DFT results

VTaCSe₂ in P3m1, trigonal, under biaxial strain of +1.5% in the (112̄0) plane; HSE06+D3(BJ); lowest optical phonon frequency at Γ (imaginary shown as negative): 113.1 cm^-1
Co₈Sn in I4/mmm, tetragonal; PBEsol+SOC; magnetic moment: 1.3 μB per atom
low cristobalite (SiO₂); PBEsol0; computed minimum vertical band gap: 8.221 eV; vs measured: SiO2 (P42/mnm): optical gap 8.75 eV (single crystal, 290 K, optical absorption threshold)
BaSr₂ZnSi₂O₈ in P3̄m1, trigonal, (112̄0) in-plane biaxial strain of -2.25%, no out-of-plane cell relaxation; HSE06+BSE; refractive index at 589 nm including excitonic effects: 1.912
Ni₃Au₂Bi in P6̄m2, hexagonal; SevenNet-0 (machine-learned potential) (remark: without LO-TO splitting); ω_max(Γ): 227 cm^-1
Co₂P₂SeS in P2₁, monoclinic; DFT (LDA); computed band gap: 0.9 eV
BaRh₃Ge₂ in P6/mmm, hexagonal; SevenNet-0 (machine-learned potential); bulk modulus B0: 124 GPa
InAlSe₂Te in Cm, monoclinic, under biaxial strain of +0.8% in the (001) plane; r2SCAN+D3(BJ); computed band gap: 0.0 eV
AgInAu2Sn2 in R3m; DFT-PBEsol; bulk resistivity at room temperature: 13 micro-ohm cm
Zr₃Pt₆Fe₂Co in C2/m, monoclinic; DFT (r2SCAN) (remark: doubtful: the result may have an error that comes from the set-up or the analysis); lowest optical phonon frequency at Γ (imaginary shown as negative): -262.9 cm^-1
BaAu₂SnS₄ in I222, orthorhombic; PET-OMat-S (machine-learned potential); ΔEf: -0.8 eV/atom
La2Rh in R-3m, -0.8% biaxial strain in the (0001) plane; rMGGAC; D(E) averaged from about 0.2 eV below to about 0.2 eV above EF: 1.016 states/eV per atom; Fermi velocity averaged over the Fermi surface: 3.449 10⁵ m/s